When Ta2In2C in No. 166 is calculated with v2-sregTM, the calculated bandgap is 0.00 eV. We ran r²SCAN on GeSi8C in R3m (-4.5% uniaxial strain along [11-20]) and found that its density of states N(E) averaged over approximately EF ± 0.2 eV is 0.074 states/eV per atom, its E_strain is 19.30 meV atom⁻¹ and its uniaxial stress σ (positive in tension) is -7.543 GPa. We ran HSE06 on Na4UO5 in No. 87 (uniaxial strain ε = +1.5% along [001]) and found that its calculated min. direct gap is 4.173 eV. We ran rMS-RPBEl on TiMo3W2PtAl in No. 6 (remark: doubtful: it includes the strain energy of another functional's geometry) and found that its formation energy is -0.20 eV per atom. When Ti3Sn in No. 221 (+3.38% shear deformation between [110] and [001]) is calculated with MS2 (remark: doubtful), the average band velocity magnitude at EF is 1.872 10⁵ m/s. We ran M08-SO on InSbS in No. 12 and found that its calculated bandgap is 2.85 eV. When Sn2Pb2HgTe5 in No. 8 is calculated with r²SCAN, the density of states N(E) averaged over approximately EF ± 0.2 eV is 0.073 states/eV per atom. When TaNbPdTe6 in No. 8 is calculated with r2SCAN+rVV10, the average volume per atom is 27.4 Å³/atom. When Y3Pd2In3 in No. 189 (-1.6% biaxial strain parallel to (0001)) is calculated with PBEsol (remark: doubtful), the E_strain is 4.432 meV atom⁻¹. When Au2SnBi in P-6m2 (P-6m2 order with 50% unlike pairs) is calculated with PET-OMat-S (machine-learned potential), the Hill shear modulus is 10.56 GPa, the isotropic Young's modulus in the Voigt–Reuss–Hill (VRH) scheme is 30.10 GPa, the maximum zone-centre vibrational frequency of the computational cell is 151.3 cm^-1, the relative energy E_rel (reference: P3m1 ordering) is 0.228 meV atom⁻¹, the Poisson's ratio νH in the Hill approximation is 0.425 and the speed of sound (longitudinal, polycrystalline) is 2.606 km/s. When Sb2Te3 in R-3c is calculated with SevenNet-l3i5 (machine-learned potential), the average volume per atom is 37.9 Å³/atom. Experiment gives Sb2Te3 (R-3m) a volume of 31.24 Å³/atom (diffraction). When BaZn2Si in No. 59 is calculated with PET-OMat-S (machine-learned potential), the Hill shear modulus is 28.33 GPa, the isotropic Young's modulus in the Voigt–Reuss–Hill (VRH) scheme is 69.82 GPa, the total-energy difference E − E_R3m is 1.86 meV atom⁻¹, the Poisson's ratio νH in the Hill approximation is 0.232, the speed of sound (longitudinal, polycrystalline) is 3.904 km/s and the speed of sound (shear waves, polycrystal) is 2.305 km/s. We ran revTPSS on RbKNaSb in P-6m2 (remark: doubtful: it includes the strain energy of another functional's geometry) and found that its formation energy is -0.44 eV per atom. When hexagonal GaP (+3.38% shear deformation between [1-100] and [11-20]) is calculated with PBEsol+D3, the orientationally averaged effective hole mass (harmonic average) is 0.257 m₀, the E_strain is 3.672 meV atom⁻¹ and the shearing stress is 1.712 GPa. As measured, unstrained GaP (F-43m) has a hole mass of 0.67 m_e (300 K). When TiVPtS6 in No. 8 (-2% biaxial strain parallel to (010)) is calculated with LDA, the average volume per atom is 16.5 Å³/atom. When Cu2GaMnSe4 in C2 is calculated with HSE06, the magnetic moment is 0.50 μB/atom. We ran HSE06 on La2BiTe in No. 67 (remark: doubtful: it includes the strain energy of another functional's geometry) and found that its relative energy E_rel (reference: I41/amd ordering) is 2.309 meV atom⁻¹. We ran PET-OMat-S (machine-learned potential) on MnPd7 in No. 65 and found that its average volume per atom is 15.2 Å³/atom. When Au5PS4Cl2 in No. 8 is calculated with HSE06, the calculated bandgap is 2.34 eV. We ran HSEsol on Ti2WHf3 in No. 123 and found that its density of states N(E) averaged over approximately EF ± 0.2 eV is 1.267 states/eV per atom. We ran PBEsol on NdAlSi2 in P-3m1 (+2.4% biaxial strain in the (0001) plane, other dimensions held) and found that its density of states N(E) averaged over approximately EF ± 0.2 eV is 1.632 states/eV per atom, its spin polarisation near the Fermi level is 79.70 %, its maximum site-projected spin moment is 3.229 μ_B, its E_strain is 13.40 meV atom⁻¹ and its average in-plane normal stress (+ tensile, − compressive) is 4.199 GPa. We ran PET-OMat-S (machine-learned potential) on LuCo in Pm-3m and found that its K0 is 99 GPa. We ran PET-OMAD-S (machine-learned potential) on TaSn2 in No. 181 and found that its K0 is 128 GPa. When Ba2Pd2SeS3 in C2 is calculated with LDA (remark: doubtful: it includes the strain energy of another functional's geometry), the relative energy E_rel (reference: Pm ordering) is -1.828 meV atom⁻¹. When YCo3 in No. 166 (uniaxial strain ε = +2.4% along [0001]) is calculated with MACE-MPA-0 (machine-learned potential), the average volume per atom is 14.8 Å³/atom. In the lab, unstrained YCo3 (R-3m) shows a volume of 14.79 Å³/atom (diffraction). We ran TM on VPt2S2Se4 in No. 164 (FM spin arrangement) and found that its magnetic moment is 0.15 μB/atom. We ran LAK on BaPb2Ta2O8 in No. 160 and found that its calculated bandgap is 4.26 eV. We ran PBEsol on Co4AgNi in No. 187 (remark: without LO-TO splitting) and found that its maximum zone-center phonon frequency (no LO-TO splitting) is 316 cm^-1. We ran r2SCAN+D3(BJ) on C28H14Cl2N4 in No. 2 (+1.5% biaxial strain parallel to (001)) and found that its average volume per atom is 10.8 Å³/atom. As measured, unstrained C28H14Cl2N4 (P-1) has a volume of 11.19 Å³/atom (274 K, diffraction). We ran EAM (force field) on TiCoPtAl in No. 51 and found that its average volume per atom is 14.7 Å³/atom. We ran PBEsol on Co2Pb3 in No. 164 and found that its magnetic moment is 0.06 μB/atom. We ran PBEsol on Sr6CSeCl6 in P4/mmm and found that its K0 is 37 GPa.